We ran r2SCAN+rVV10 on La6PtAs2S3 (#12) and found that its volume is 27 Å³/atom. We ran r2SCAN on Ca9Sn3N2 (#164) and found that its volume is 26 Å³/atom. When Sr2BiPtO6 (#12) is calculated with r2SCAN, the volume is 15 Å³/atom. When ScMn2B2 (I4/mmm) is calculated with r2SCAN, the volume is 11 Å³/atom. We ran r2SCAN on MgAl5 (#187) and found that its volume is 17 Å³/atom. When Li2AgAs (#194) is calculated with r2SCAN, the volume is 17 Å³/atom. We ran r2SCAN+rVV10 on KCdCl2F (#11) and found that its volume is 23 Å³/atom. When Tb5NiPb3 (#193) is calculated with r2SCAN, the volume is 27 Å³/atom. We ran r2SCAN+U+rVV10 on Cs3SrCr2Cl9 (#5) and found that its volume is 29 Å³/atom. We ran r2SCAN on Na2ZnAsH (#11) and found that its volume is 18 Å³/atom. We ran r2SCAN+rVV10 on La3Ag3Bi4 (#220) and found that its volume is 28 Å³/atom. When La11Mg9Co4 (#65) is calculated with r2SCAN, the volume is 28 Å³/atom. We ran r2SCAN+rVV10 on Ba2InO (#63) and found that its volume is 29 Å³/atom. We ran r2SCAN on Pd8Cu2Se (#71) and found that its volume is 15 Å³/atom. We ran r2SCAN on Rb2PuO3 (C2/m) and found that its volume is 19 Å³/atom. When CrZn8 (#139) is calculated with r2SCAN, the volume is 14 Å³/atom. We ran r2SCAN+U on CaLa2FeO6 (#2) and found that its volume is 13 Å³/atom. When Ag12ZnAl6 (#148) is calculated with r2SCAN, the volume is 16 Å³/atom. We ran r2SCAN+rVV10 on C6H3F3 (#15) and found that its volume is 10 Å³/atom. In experiments on C6H3F3 (C2/c), the volume is 11.65 Å³/atom (233 K, diffraction). We ran r2SCAN on La2HfCo (#62) and found that its volume is 26 Å³/atom. We ran r2SCAN on LaScGa2 (#123) and found that its volume is 22 Å³/atom. When ReFeP (#62) is calculated with r2SCAN, the volume is 12 Å³/atom. When ZrPt9Sn2 (#123) is calculated with r2SCAN, the volume is 16 Å³/atom. We ran r2SCAN on Ba2PuTiO6 (#225) and found that its volume is 15 Å³/atom.